Compound; Symmetry; Case; Method; Remark; Result; measured
InAlAsBi; Pm; -; SevenNet-0 (machine-learned potential); -; formation enthalpy -0.12 eV per atom; -
GaIn₄AsSb₄; R3̄m, no. 166; -; LDA; -; formation enthalpy -0.01 eV per atom; -
PtVSi; F4̄3m, no. 216; at 16 GPa; PBE; -; "density of electronic states g(E) within roughly 0.2 eV on either side of the Fermi level 0.727 states/eV per atom; average electron speed at the Fermi level 1.726 10⁵ m/s; near-E_F spin polarization 92.54 %; highest spin magnetic moment among all atomic sites 0.958 μB"; -
CsLiNb2S6; R32; -; PBEsol; -; cell volume per atom 21.2 Å3/atom; -
YSi₂NbO₈; I4̄m2, no. 119; -; RPBE; doubtful: it includes the strain energy of another functional's geometry; formation enthalpy -2.63 eV per atom; -
rock salt SnTe; -; -; PBEsol; -; cell volume per atom 31.0 Å3/atom; volume = 31.55 Å³/atom (diffraction)
TlAuTe₂; I4̄m2, no. 119; (001)-plane biaxial strain: -0.75%; MACE-MPA-0 (machine-learned potential); without LO-TO splitting; highest phonon wavenumber at q = 0 (without LO–TO splitting) 112 cm-1; -
CrSBr; Pmmn, no. 59; at 4 GPa; HSEsol; -; highest spin magnetic moment among all atomic sites 3.070 μB; CrSBr (orthorhombic FeOCl-type, Pmmn) at ambient pressure: ordered moment = 3.09 μB (for Cr, 1.8 K, neutron powder diffraction)
NbHfN₂; P3m1, no. 156; -; PBE; doubtful: it includes the strain energy of another functional's geometry; formation enthalpy -0.97 eV per atom; -
GeTiO₄; Cmmm, no. 65; -; rigid-ion Morse (force field); -; bulk modulus B 253 GPa; -
Sn₃InAu; Cc, no. 9; -; r2SCAN; -; "lattice constant a 11.67 Å; cell length b 6.555 Å; lattice constant c 6.592 Å; mass density 8.798 g/cm3; mean NN distance 2.874 Å; cell angle beta (conventional cell) 90.63 °"; -
GaSc4Al2N7; I4mm; -; PBE; -; conduction-band effective mass 0.24 m₀; -
CrNbSi; P6̄2m, no. 189; -; r²SCAN+rVV10; doubtful: it includes the strain energy of another functional's geometry; formation enthalpy -0.46 eV per atom; -
Li2O; Fm-3m; -; MACE-MPA-0 (machine-learned potential); -; cell volume per atom 8.4 Å3/atom; volume = 8.19 Å³/atom (diffraction)
Al₂NP; P3m1, no. 156; (101̄0)-plane biaxial strain: +1.2%; PET-MAD-S 1.6 (machine-learned potential); -; lowest zone-center optical phonon frequency (negative if imaginary) 171.0 cm-1; -
Al₄Ga₄As₇Sb; Pm, no. 6; -; PBEsol; -; cell volume per atom 23.5 Å3/atom; -
ZrHfO₄; I4₁/a, no. 88; -; PBE; -; calculated E_gap 4.32 eV; -
CrTa₃O₈; Immm, no. 71; -; r2SCAN; -; net magnetic moment μ 0.23 μ_B/atom; -
NbAgO₃; R3̄, no. 148; -; HSE06@PBE; -; calculated direct band gap 4.108 eV; NbAgO3 (Pbcm): band gap = 2.8 eV (polycrystal, UV-vis absorption)
CrMoSb₄; P2/m, no. 10; -; LDA; -; "density of electronic states g(E) within roughly 0.4 eV on either side of the Fermi level 0.870 states/eV per atom; highest spin magnetic moment among all atomic sites 2.379 μB"; -
Cr₄Mn₃SrO₁₂; Im3̄, no. 204; -; PBE+U; -; highest spin magnetic moment among all atomic sites 3.960 μB; -
Al₂PAs; Pmn2₁, no. 31; (001)-plane biaxial strain: +0.8%; PBEsol; -; cell volume per atom 21.9 Å3/atom; -
Co₆MoW; P6̄m2, no. 187; -; PET-OMat-S (machine-learned potential); -; formation enthalpy -0.08 eV per atom; -
HfMoP₂; P3̄m1, no. 164; -; PBE; -; density of electronic states g(E) within roughly 0.2 eV on either side of the Fermi level 0.412 states/eV per atom; -
cubic AlP; -; +0.75% shear, axes [110] and [001]; PBE0; -; calculated E_gap 3.06 eV; unstrained AlP (F-43m): band gap = 2.45 eV (300 K, indirect absorption edge)
AlIn₃P₃As; Amm2, no. 38; -; LDA; -; calculated E_gap 0.00 eV; -
SiGe₇; Cm, no. 8; at 2 GPa; GFN1-xTB (tight binding); -; cell volume per atom 23.4 Å3/atom; -
GaS; P6₃/mmc, no. 194; initial structure: NiAs type; r²SCAN+D3(BJ); -; "density of electronic states g(E) within roughly 0.2 eV on either side of the Fermi level 0.269 states/eV per atom; average electron speed at the Fermi level 8.726 10⁵ m/s"; -
CsBa2AsBr2; P-6m2; -; PBEsol; -; lowest zone-center optical phonon frequency (negative if imaginary) 32.69 cm-1; -
Al₂Zr₅C₃; R3̄m, no. 166; -; r2SCAN; -; "lattice constant a 3.329 Å; lattice constant c 51.78 Å; mass density 5.474 g/cm3; mean NN distance 2.442 Å; shortest Zr nearest-neighbour distance 2.257 Å; distance from zirconium to the furthest atom in its first coordination sphere 2.387 Å"; -
GaMg₂AgSe₄; Pmn2₁, no. 31; -; r²SCAN+D4; -; cell volume per atom 25.3 Å3/atom; -
baddeleyite-type NbNO; P21/c; -; PET-OMat-S (machine-learned potential); -; cell volume per atom 11.1 Å3/atom; volume = 10.65 Å³/atom (diffraction)